DFT results

r2SCAN meta-GGA predicts that Al substituting for Fe (next to 8 Co and 6 Fe) in Fe6Co5Pt (P-3m1) (1 in 18) has a length of lattice vector a of 4.078 angstrom, a cell length c of 9.977 angstrom, a doped-site bond distance d_avg, averaged over the 14 nearest neighbours of 2.657 angstrom and a relative change in mean atomic volume of 0.235 %.
r2SCAN meta-GGA predicts that Pd7GaAs2Te2 (#139) has a length of lattice vector a of 3.927 angstrom and a cell length c of 29.22 angstrom.
r2SCAN meta-GGA predicts that cubic perovskite strontium ferrate(IV) (#221) has a length of lattice vector a of 3.827 angstrom. When it is measured, a = 3.869 Å (perovskite, cubic or pseudocubic cell).
r2SCAN meta-GGA gives Sn substituting for V in B2 VRu (Pm-3m) (1 in 16) a length of lattice vector a of 3.002 angstrom, a doped-site bond distance d_avg, averaged over the 8 nearest neighbours of 2.682 angstrom and a relative change in mean atomic volume of 1.544 %.
DFT (PBEsol) predicts that Mg6PtGa2 (#157) has a length of lattice vector a of 7.755 angstrom and a cell length c of 3.273 angstrom.
r2SCAN meta-GGA predicts that Sn(Ga) in LaPd4Ga (#65) (x_Sn = 25%) has a length of lattice vector a of 5.614 angstrom, a unit-cell parameter b of 8.823 angstrom, a cell length c of 4.476 angstrom, a doped-site bond distance d_avg, averaged over the 8 nearest neighbours of 2.696 angstrom and a relative change in mean atomic volume of 1.819 %.
r2SCAN meta-GGA predicts that CaAg3Ga2 (P6/mmm) has a length of lattice vector a of 5.653 angstrom and a cell length c of 4.298 angstrom.
HSE06 hybrid DFT gives LiCaGaF6 (#149) a length of lattice vector a of 5.096 angstrom and a cell length c of 4.912 angstrom.
DFT (PBEsol) predicts that CsCl-type TmAu (#221) has a length of lattice vector a of 3.534 angstrom, a ρ of 13.77 g/cm^3, an average nearest-neighbor distance of 3.061 angstrom and a minimum distance between any two atoms of 3.061 angstrom. Experimentally, TmAu (Pm-3m) has a = 3.516 Å (diffraction).
HSE06 hybrid DFT predicts that P substituting for Sb in Lu3Au3Sb4 (I-43d) (1 in 16) has a length of lattice vector a of 9.761 angstrom, a doped-site bond distance d_avg, averaged over the 3 nearest neighbours of 2.580 angstrom and a relative change in mean atomic volume of -1.044 %.
DFT (PBEsol) predicts that Ru(Rh) in Fe5RhPt2 (#139) (site fraction 1/4) has a length of lattice vector a of 5.268 angstrom, a cell length c of 7.295 angstrom, a doped-site bond distance d_avg, averaged over the 12 nearest neighbours of 2.605 angstrom and a relative change in mean atomic volume of -0.396 %.
r2SCAN meta-GGA gives Sc3Pd2Zn3 (#189) a length of lattice vector a of 6.947 angstrom, a cell length c of 3.441 angstrom, a ρ of 6.278 g/cm^3, an average nearest-neighbor distance of 2.721 angstrom and a minimum distance between any two atoms of 2.721 angstrom.